{"formula": "YNi2GeSb", "sg": "I4mm, No. 107", "xc": "DFT-LDA", "remark": "without LO-TO splitting", "highest Γ-point phonon frequency [cm⁻¹]": 281}
{"formula": "LiIrS2", "sg": "P3m1", "xc": "DFT (PBEsol)", "remark": "without LO-TO splitting", "highest Γ-point phonon frequency [cm⁻¹]": 424}
{"formula": "ScNi4Pb", "sg": "Cmmm, No. 65", "xc": "DFT (PBEsol)", "remark": "without LO-TO splitting", "highest Γ-point phonon frequency [cm⁻¹]": 334}
{"formula": "β-CoGa", "case": "at 3 GPa", "xc": "DFT (PBEsol)", "remark": "without LO-TO splitting", "highest Γ-point phonon frequency [cm⁻¹]": 252}
{"formula": "MgPb2S3", "sg": "Immm, No. 71", "xc": "MACE-MPA-0 (machine-learned potential)", "remark": "without LO-TO splitting", "highest Γ-point phonon frequency [cm⁻¹]": 229}
{"formula": "ScAlN2", "sg": "P3m1, No. 156", "xc": "r2SCAN meta-GGA", "remark": "without LO-TO splitting", "highest Γ-point phonon frequency [cm⁻¹]": 690}
{"formula": "Sr6CuN", "sg": "C2/m", "case": "on the lattice of Sr6AuN", "xc": "r2SCAN meta-GGA", "remark": "without LO-TO splitting", "highest Γ-point phonon frequency [cm⁻¹]": 265}
{"formula": "Ba2Bi3", "sg": "Immm", "xc": "MACE-MPA-0 (machine-learned potential)", "remark": "without LO-TO splitting", "highest Γ-point phonon frequency [cm⁻¹]": 94}
{"formula": "MoAs2", "sg": "C2/m, No. 12", "case": "(001) in-plane biaxial strain of -1.6%", "xc": "DFT (PBEsol)", "remark": "without LO-TO splitting", "highest Γ-point phonon frequency [cm⁻¹]": 324}
{"formula": "Sb2SnSe5", "sg": "P1, No. 1", "xc": "rVV10", "remark": "without LO-TO splitting", "highest Γ-point phonon frequency [cm⁻¹]": 224}
{"formula": "K2MoO2S2", "sg": "C2/c, No. 15", "xc": "DFT (PBEsol)", "remark": "without LO-TO splitting", "highest Γ-point phonon frequency [cm⁻¹]": 868}
{"formula": "AgH4MoNO4", "sg": "I-4", "xc": "r²SCAN+D3(BJ)", "remark": "without LO-TO splitting", "highest Γ-point phonon frequency [cm⁻¹]": 3313}
{"formula": "Zn3HgS2Se2", "sg": "R3m, No. 160", "xc": "r2SCAN meta-GGA", "remark": "without LO-TO splitting", "highest Γ-point phonon frequency [cm⁻¹]": 324}
{"formula": "3R-TaSe2", "xc": "BEEF-vdW", "remark": "without LO-TO splitting", "highest Γ-point phonon frequency [cm⁻¹]": 246}
{"formula": "MnCo2Sn", "sg": "Fm-3m, No. 225", "case": "(001) in-plane biaxial strain of +1.5%", "xc": "HSE06 hybrid DFT", "remark": "doubtful; without LO-TO splitting", "highest Γ-point phonon frequency [cm⁻¹]": 220}
{"formula": "Cs2Li3I5", "sg": "C2/m, No. 12", "xc": "r2SCAN meta-GGA", "remark": "without LO-TO splitting", "highest Γ-point phonon frequency [cm⁻¹]": 301}
{"formula": "Hg6MgS2Se5", "sg": "R3m", "xc": "DFT (PBEsol)", "remark": "without LO-TO splitting", "highest Γ-point phonon frequency [cm⁻¹]": 289}
{"formula": "CaSr3S4", "sg": "P4/mmm", "xc": "r2SCAN meta-GGA", "remark": "without LO-TO splitting", "highest Γ-point phonon frequency [cm⁻¹]": 283}
{"formula": "KSr2SbO", "sg": "P4/mmm, No. 123", "xc": "DFT (PBEsol)", "remark": "without LO-TO splitting", "highest Γ-point phonon frequency [cm⁻¹]": 345}
{"formula": "FrAgF5", "sg": "C2/m, No. 12", "case": "(010) in-plane biaxial strain of -1%", "xc": "r2SCAN meta-GGA", "remark": "without LO-TO splitting", "highest Γ-point phonon frequency [cm⁻¹]": 605}
{"formula": "CaAuAlSi2", "sg": "I-4m2, No. 119", "xc": "AM05", "remark": "without LO-TO splitting", "highest Γ-point phonon frequency [cm⁻¹]": 477}
{"formula": "B1 CaO", "case": "(111) in-plane biaxial strain of -3%", "xc": "r2SCAN meta-GGA", "remark": "without LO-TO splitting", "highest Γ-point phonon frequency [cm⁻¹]": 326, "lab value": "unstrained CaO (Fm-3m): highest zone-centre phonon 311 cm⁻¹"}
{"formula": "B2 CoAl", "sg": "Pm-3m, No. 221", "xc": "MACE-MPA-0 (machine-learned potential)", "remark": "without LO-TO splitting", "highest Γ-point phonon frequency [cm⁻¹]": 289}
{"formula": "Ca6SnO8", "sg": "Fm-3m, No. 225", "case": "at 3 GPa", "xc": "r2SCAN meta-GGA", "remark": "without LO-TO splitting", "highest Γ-point phonon frequency [cm⁻¹]": 547}